We ran DFT-r2SCAN on ordered MgS0.2Te0.8 [Imm2] and found that its atomic volume is 31.2 Å³ per atom.
When Sc2O2Se [P-3m1] is calculated with vdW-DF3-opt2, the atomic volume is 14.2 Å³ per atom.
When Co2PtNi [I4/mmm] (-3% biaxial strain in the (100) plane) is calculated with DFT-PBEsol, the atomic volume is 11.4 Å³ per atom.
When Ni2InSn [P4/mmm] is calculated with DFT-PBEsol, the atomic volume is 15.1 Å³ per atom.
We ran DFT-HSE06 on Cs4Cd2Se3S [Cm] and found that its atomic volume is 38.4 Å³ per atom.
When SrSnSSe [P4/mmm] is calculated with DFT-r2SCAN, the atomic volume is 27.7 Å³ per atom.
We ran DFT-PBEsol on dicalcium plumbide [Fm-3m] and found that its atomic volume is 35.6 Å³ per atom.
When YScB4 [Immm] is calculated with DFT-PBEsol, the atomic volume is 10.9 Å³ per atom.
We ran PET-OMAD-S (machine-learned potential) on BeMgSi2As4 [I-42m] and found that its atomic volume is 20.9 Å³ per atom.
We ran DFT-PBEsol on BaZnGaSn2 [I-4m2] and found that its atomic volume is 26.1 Å³ per atom.
We ran r2SCAN+rVV10 on Cu5ZnSe [P4/mmm] and found that its atomic volume is 13.4 Å³ per atom.
We ran DFT-PBEsol on AlAsS4 [I-4] and found that its atomic volume is 23.3 Å³ per atom.
When CdZnIn4O8 [R3m] ((0001) biaxial strain, ε = -0.8%) is calculated with DFT-r2SCAN, the atomic volume is 13.2 Å³ per atom.
When IGZO [R3m] is calculated with DFT-PBEsol, the atomic volume is 11.7 Å³ per atom.
We ran DFT-PBEsol on CdHgSeTe [Pm] (+1.6% [001] uniaxial strain) and found that its atomic volume is 31.5 Å³ per atom.
When vanadium digermanide [I4/mmm] is calculated with mBEEF, the atomic volume is 14.2 Å³ per atom.
We ran PET-OMat-S (machine-learned potential) on Mg6GeO8 [Fm-3m] (at 3 GPa) and found that its atomic volume is 10.0 Å³ per atom.
We ran DFT-r2SCAN on HfTiLi2 [P4mm] and found that its atomic volume is 19.8 Å³ per atom.
We ran r2SCAN+rVV10 on Cd2Zn3SSe4 [R3m] ((11-20) biaxial strain, ε = -1.5%) and found that its atomic volume is 23.7 Å³ per atom.
Experiment gives unstrained BeO (P42/mnm) a volume of 6.97 Å³/atom (diffraction). When beryllium oxide [P42/mnm] (-1% [001] uniaxial strain) is calculated with PET-MAD-S 1.6 (machine-learned potential), the atomic volume is 7.1 Å³ per atom.
We ran SevenNet-l3i5 (machine-learned potential) on TiNb2Mn3 [P4/mmm] and found that its atomic volume is 14.0 Å³ per atom.
We ran HISS on ordered In0.5Ga0.5N [R3m] and found that its atomic volume is 13.1 Å³ per atom.
In experiments on CrPt3 (Pm-3m), the volume is 14.52 Å³/atom (diffraction). We ran DFT-r2SCAN on L12 CrPt3 [Pm-3m] and found that its atomic volume is 14.8 Å³ per atom.
When ZnCd4S2Se3 [Imm2] is calculated with DFT-PBEsol, the atomic volume is 25.5 Å³ per atom.